Crystal & Symmetry & Case & Functional & Result & experiment \\
\hline
GaAl & R-3m & Si substituting for Al, 1 in 16 & PBE & lattice constant a 2.910 Å; c 14.29 Å; average bond length at the dopant site (12 nearest neighbors) 2.904 Å; change in cell volume per atom -0.087 % & - \\
InGa₃As₃Sb & Cm & point defect C_As (next to 2 Ga and 2 In), 5.56% C & PBEsol & lattice constant a 13.65 Å; cell length b 4.114 Å; c 7.170 Å; average bond length at the dopant site (4 nearest neighbors) 2.096 Å; change in cell volume per atom -2.601 % & - \\
IrRh & Pmmm & - & PBE & lattice constant a 2.722 Å; cell length b 3.854 Å; c 8.161 Å; density ρ 17.17 g/cm^3; mean distance to the closest neighbouring atom 2.716 Å; shortest interatomic distance d_min 2.713 Å & - \\
cadmium dichloride & R3̄m & - & PBE+D3(BJ) & lattice constant a 3.864 Å; c 17.56 Å; density ρ 4.021 g/cm^3; mean distance to the closest neighbouring atom 2.657 Å; average layer spacing d_avg 5.855 Å & a = 3.854, c = 17.46 Å (hexagonal), density = 4.08 g/cm³ \\
ordered Mg₀.₈Cd₀.₂S & R3m & point defect I_S (site 1 of 5), 20% I & PBE & lattice constant a 4.095 Å; c 54.48 Å; average bond length at the dopant site (4 nearest neighbors) 3.071 Å; change in cell volume per atom 11.34 % & - \\
VInB₂O₆ & R3̄ & point defect Sn_V, 1 in 4 & PBE & lattice constant a 4.809 Å; c 15.38 Å; average bond length at the dopant site (6 nearest neighbors) 2.086 Å; change in cell volume per atom 2.441 % & - \\
Si₃C & Imm2 & - & r2SCAN & lattice constant a 3.397 Å; cell length b 11.55 Å; c 6.060 Å & - \\
Nb4AlC3 & P63/mmc & Ga substituting for Al, 16.7% Ga & r2SCAN & lattice constant a 3.142 Å; c 24.23 Å; average bond length at the dopant site (12 nearest neighbors) 3.010 Å; change in cell volume per atom -0.075 % & - \\
SnBiSbTe₄ & R3m & point defect Pb_Bi, 1 in 4 & rev-vdW-DF2 & lattice constant a 4.387 Å; c 41.74 Å; average bond length at the dopant site (6 nearest neighbors) 3.219 Å; change in cell volume per atom -0.680 % & - \\
SiGe5N8 & Pm & - & PBE & lattice constant a 8.039 Å; cell length b 3.081 Å; c 8.054 Å & - \\
In₂PO₅ & P1̄ & point defect N_O (site 1 of 5), 1 in 20 & PBEsol & lattice constant a 5.271 Å; cell length b 6.458 Å; c 6.736 Å; mean separation between the doped site and its nearest neighbour (NN) 1.585 Å; change in cell volume per atom 0.134 % & - \\
MoCo₂B₄ & Immm & - & PBE & lattice constant a 3.024 Å; cell length b 3.066 Å; c 12.44 Å; density ρ 7.402 g/cm^3; mean distance to the closest neighbouring atom 1.936 Å; shortest interatomic distance d_min 1.789 Å & a = 3.018, b = 3.079, c = 12.57 Å (diffraction, on the paper's own axes) \\
Ga₂AlAs₃ & Imm2 & point defect Te_As (next to 2 Al and 2 Ga), 1 in 15 & PBE & lattice constant a 4.119 Å; cell length b 12.31 Å; c 5.805 Å; average bond length at the dopant site (4 nearest neighbors) 2.735 Å; change in cell volume per atom 2.892 % & - \\
SnSSe & C2/m & - & PBE+D3(BJ) & lattice constant a 13.45 Å; cell length b 3.757 Å; c 6.489 Å; density ρ 5.271 g/cm^3; mean distance to the closest neighbouring atom 2.635 Å; conventional unit-cell parameter β 118.0 ° & - \\
SnSiO4 & C2221 & Ga substituting for Si, 1 in 4 & PBE & lattice constant a 7.501 Å; cell length b 7.548 Å; c 7.621 Å; average bond length at the dopant site (4 nearest neighbors) 1.851 Å; change in cell volume per atom 2.986 % & - \\
TiNbRu₂ & P4/mmm & - & PBEsol & lattice constant a 4.375 Å; c 3.098 Å & - \\